Computed values

According to TASK, a (11-20) slab of RaO (≈12-Å-thick layer) has an ionization potential (IP) of 1.4 eV.
According to PBEsol+DMFT, the (10-10) surface of TaFeGe (P-62m) (10.7 Å film) has a long-time d-shell moment in the paramagnet (maximum over sites) of 2.042 μ_B and a largest unscreened (instantaneous) d-shell local moment of 2.424 μ_B.
At the PET-OMat-S (machine-learned potential) level, Mg2In7 (P-31m) shows an elastic modulus C44 of 8.12 GPa, a polycrystalline Poisson's ratio ν (Hill average) of 0.385, a polycrystalline P-wave velocity of 2.757 km s⁻¹, a polycrystalline shear wave velocity of 1.194 km s⁻¹ and a Debye temperature from elastic wave velocities of 135.5 K.
At the rev-vdW-DF2 level, Sc2CS(11-20) surface (P6_3/mmc, #194) (t_film = 6.8 Å) (remark: doubtful: it includes the strain energy of another functional's geometry) shows an E_surf of 1.8 J/m^2.
At the HISS level, Ru4Pt3 (I4/mmm) shows a near-Fermi-level density of states (DOS, window half-width ≈ 0.4 eV) of 0.640 states/eV per atom.
At the SevenNet-0 (machine-learned potential) level, Fe4Pd3Ni (C2/m, #12) (remark: without LO-TO splitting) shows a highest-frequency Γ mode without LO–TO splitting of 232 1/cm.
According to rev-vdW-DF2, a Co substitutional on Ru in Ru2PtGa3 (P4/mmm, #123) (substitution level 1/8) (remark: doubtful: it includes the strain energy of another functional's geometry) has a substitutional energy of 0.1 eV.
According to HSE06, TaMn2Fe2Cd (C2) (remark: doubtful: it includes the strain energy of another functional's geometry) has an energy of mixing ΔE_mix (reference states: TaFe4Cd and TaMn4Cd, both in space group F-43m) of 1.138 meV/atom.
At the r2SCAN level, TaNbWMo(110) surface (F-43m, #216) (t_film = 4.5 Å) shows an E_surf of 2.9 J/m^2.
According to PBEsol, a neutral Cu vacancy defect (site 2 of 3) in ZrCu9In2 (R-3m, #166) (36 atoms per supercell) has a near-Fermi-level density of states (DOS, window half-width ≈ 0.4 eV) of 0.475 states/eV per atom.
According to PET-OMat-S (machine-learned potential), a W substitutional on Rh (12-fold site) in Rh2Al5 (P6_3/mmc, #194) (substitution level 1/8) has a substitutional energy of 2.7 eV.
At the PBEsol level, ScZr4N5 (I4/m, #87) shows an elastic modulus C33 of 560.0 GPa, an elastic modulus C44 of 140.0 GPa, a polycrystalline Poisson's ratio ν (Hill average) of 0.234, a polycrystalline P-wave velocity of 8.416 km s⁻¹, a polycrystalline shear wave velocity of 4.959 km s⁻¹ and a Debye temperature from elastic wave velocities of 721.7 K.
According to LDA, a neutral Bi vacancy defect in InSnBi (P3m1, #156) (27 atoms per supercell) has a near-Fermi-level density of states (DOS, window half-width ≈ 0.4 eV) of 0.535 states/eV per atom.
At the HSEsol level, V3Cr3Ge2(10-10) surface (R32, #155) (t_film = 9.4 Å) shows a work function φ of 4.2 eV.
At the PBEsol level, Y2C electride(11-20) surface (R-3m, #166) (t_film = 5.3 Å) shows a work function φ of 3.0 eV. In experiments on Y2C (R-3m), the work function is 2.9 eV (polycrystal, photoelectron spectroscopy).
According to HSE06, V5Al3(100) surface (I-4m2, #119) (t_film = 3.7 Å) has a near-Fermi-level density of states (DOS, window half-width ≈ 0.2 eV) of 0.419 states/eV per atom.
According to HISS, MgZn2Te3(100) surface (I-4m2, #119) (t_film = 8.7 Å) has a calculated minimum direct energy gap of 3.169 eV.
According to HSE06, Pt4NiAg(110) surface (P4/mmm, #123) (t_film = 7.8 Å) (remark: doubtful) has a work function φ of 5.2 eV.
At the AM05 level, a Bi substitutional on Ge in La3PdGa3Ge2 (P-62m, #189) (25% Bi substitution) shows a near-Fermi-level density of states (DOS, window half-width ≈ 0.4 eV) of 0.481 states/eV per atom.
At the r2SCAN level, Mn substituting for Cd (site 1 of 2) in MgCd3Te4 (Pmm2) (1 in 12) shows a lattice parameter a of 4.614 Å, a lattice parameter b of 9.222 Å, a cell length c of 6.513 Å, an average nearest-neighbor distance at the 4-coordinate dopant site of 2.747 Å and a per-atom volume change ΔV/V0 of -0.642 %.
At the r2SCAN level, Bi2MoO6 (C2/m, #12) (remark: doubtful) shows a hole eff. mass (directional harmonic avg.) of 2.135 m₀.
At the vdW-DF2 level, CaCu2Ga3 (P6/mmm) shows a near-Fermi-level density of states (DOS, window half-width ≈ 0.4 eV) of 0.278 states/eV per atom.
At the rVV10 level, a two-dimensional (2D) nanosheet of AlPSe3 (R3, #146) (thickness of 4 layers) (remark: doubtful) shows an ionization potential (IP) of 4.4 eV.
According to rev-vdW-DF2, a two-dimensional (2D) nanosheet of 1T-TiSSe (thickness of 3 layers) (remark: doubtful: the k-mesh, or the interpolation on it, may be too coarse) has a near-Fermi-level density of states (DOS, window half-width ≈ 0.2 eV) of 0.278 states/eV per atom.
At the r2SCAN level, a neutral Ga vacancy defect (site 2 of 4) in La2Au3Ga5 (P-4m2, #115) (relative to the pure elements, supercell of 30 atoms) shows a defect formation energy of 0.8 eV.
At the r2SCAN level, Zr3Nb2N5(100) surface (C2/m, #12) (t_film = 9.2 Å) shows a work function φ of 4.4 eV.
At the PBEsol level, a neutral Ge-on-Ni antisite (site 2 of 3) in Y2Ni4SnGe3 (P-4m2, #115) (30 atoms per supercell) shows a near-Fermi-level density of states (DOS, window half-width ≈ 0.4 eV) of 0.477 states/eV per atom.
At the r2SCAN level, SnPbSb2O4Cl2 (Amm2) (remark: doubtful: it includes the strain energy of another functional's geometry) shows an energy of mixing ΔE_mix (reference states: PbSbO2Cl and SnSbO2Cl, both in space group Cmcm) of -2.607 meV/atom.
At the PBEsol level, a Cd substitutional on Cu in CaCuO2 (P4/mmm, #123) (substitution level 1/8) shows a near-Fermi-level density of states (DOS, window half-width ≈ 0.4 eV) of 0.158 states/eV per atom.
According to HSE06, CsPb2Cl5(100) surface (Immm, #71) (t_film = 6.5 Å) has a calculated minimum direct energy gap of 4.192 eV.
According to PET-OMat-S (machine-learned potential), a Sb substitutional on Bi (11-fold site) in a sheet of CuBi (substitution level 1/16) has a substitutional energy of 0.0 eV.
According to r²SCAN+rVV10, a Sn substitutional on Ni in ilmenite NiTiO3 (R-3, #148) (12.5% Sn substitution) (remark: not the ground state) has a total spin moment per cell of 12 μ_B and a maximum local spin moment of 1.611 μ_B.